Simulation summary

With r²SCAN+U, we obtain for Co2O3 (No. 12) an atomic volume of 9.9 Å³ per atom.
With HSE06, we obtain for NaDyS2 (No. 166) (remark: 4f levels left out) a computed E_gap of 3.12 eV.
Calculations on chalcopyrite CuGaSe2 (No. 122) with r²SCAN+rVV10 yield an energy liberated on incorporation of O2 of 4.76 eV per molecule and an O2 mass uptake (step 1) of 4.1 %.
Calculations on Mn2PdRhTe2 (No. 115) with r2SCAN yield a crystal density of 7.91 g cm⁻³, a cohesive energy of 3.89 eV per atom and a DOS at E_F of 0.23 per eV per atom.
With HSEsol, we obtain for FrTaCl6 (No. 15) an atomic volume of 30.6 Å³ per atom.
With r2SCAN, we obtain for Li5Mn2CoP2H6 (No. 12) a crystal density of 2.65 g cm⁻³ and a cohesive energy of 2.98 eV per atom.
With r²SCAN+U, we obtain for MgZn2V3O8 (No. 2) a crystal density of 4.92 g cm⁻³ and an energy relative to competing phases of 0 meV/atom.
With PBE, we obtain for Eu3Ga5 (Cmcm) a crystal density of 7.07 g cm⁻³, an energy relative to competing phases of -10 meV/atom, a cohesive energy of 2.93 eV per atom and a DOS at E_F of 0.71 per eV per atom.
With PBE, we obtain for Ag2O (No. 227) a largest atomic magnetic moment of 0.31 Bohr magnetons, a spontaneous magnetization of 0.12 T, a magnitude of the spin polarisation P at the Fermi energy of 74 % and a magnetic energy difference ΔE = E_other − E_FM (lowest-energy other order) of 17 meV per magnetic atom.
With r2SCAN, we obtain for C15 HfNi2 (Fd-3m) a G of 95 GPa and a Young's modulus of 245 GPa.
Calculations on NaSr3TaO6 (No. 167) with r2SCAN yield a crystal density of 5.83 g cm⁻³, an energy relative to competing phases of -42 meV/atom and a cohesive energy of 5.91 eV per atom.
Calculations on Na5Co2F12 (P1) with r²SCAN+U yield an atomic volume of 12.7 Å³ per atom.
With HSE06, we obtain for PbAu2S2 (No. 14) a computed E_g (direct) of 1.96 eV.
Calculations on BaZnF4 (Cmc21) with r2SCAN yield an atomic volume of 14.8 Å³ per atom. Experimentally, it has a volume of 14.79 Å³/atom (10 K, diffraction).
Calculations on CsAsF6 (F-43m) (element: F) with r2SCAN yield a V_zz(F) of 19.05 10²¹ V/m² and a field-gradient asymmetry (V_xx − V_yy)/V_zz at the F nucleus of 0.09.
Calculations on RbC6F (P3m1) with r²SCAN+rVV10 yield a B_0 of 90 GPa.
Calculations on zinc-blende AlP (No. 216) with r²SCANh yield a total magnetic moment per atom of 0.00 μB per atom.
Calculations on Ba3GeWO8 (No. 160) with r2SCAN yield a ΔH_f of -2.76 eV per atom.
With r²SCAN+U, we obtain for NiCo2Cl6 (P-3m1) (remark: the magnetic order is undecided) a total magnetic moment per atom of 0.22 μB per atom.
Calculations on Pr2CoTiO6 (No. 14) with r²SCAN+U (remark: 4f levels left out) yield a computed E_gap of 2.93 eV.
With PBE, we obtain for ZrIr (No. 62) a crystal density of 12.67 g cm⁻³, an energy relative to competing phases of 9 meV/atom, a cohesive energy of 7.64 eV per atom and a DOS at E_F of 0.55 per eV per atom.
With DD-r²SCANH, we obtain for BeP2O6 (No. 180) a minimum direct energy gap less the fundamental gap with the dielectric-dependent hybrid DD-r²SCANH of 0.03 eV.
Calculations on Ce2Os3Pt (P63/mmc) (no spin) with PBE yield a B_0 of 188 GPa.
With r2SCAN, we obtain for Ta4Rh5Sb5 (No. 82) a ΔH_f of -0.57 eV per atom.
With HSE06, we obtain for Cs2TiO3 (No. 63) a computed E_g (direct) of 5.14 eV.
With r2SCAN, we obtain for Li5TcO6 (No. 12) a ΔH_f of -1.99 eV per atom.
With r2SCAN, we obtain for Al3B2P4O16(PO4) (No. 5) a crystal density of 2.49 g cm⁻³ and a cohesive energy of 5.92 eV per atom.
With r²SCANh, we obtain for Li6CdS4 (No. 111) a computed E_gap of 3.88 eV.
Calculations on La2ScRh3 (No. 166) with PBE yield a total magnetic moment per atom of 0.00 μB per atom.
Calculations on AuNbI6 (No. 9) with r²SCAN+rVV10 yield a crystal density of 5.90 g cm⁻³, an energy relative to competing phases of 19 meV/atom and a cohesive energy of 2.80 eV per atom.
With DD-r²SCANH with spin-orbit coupling, we obtain for Sr2(SO4)2·H2O (No. 152) a computed E_gap of 10.16 eV.
With HSE06, we obtain for Mn2TlAsTe (No. 107) a ΔH_f of -0.49 eV per atom.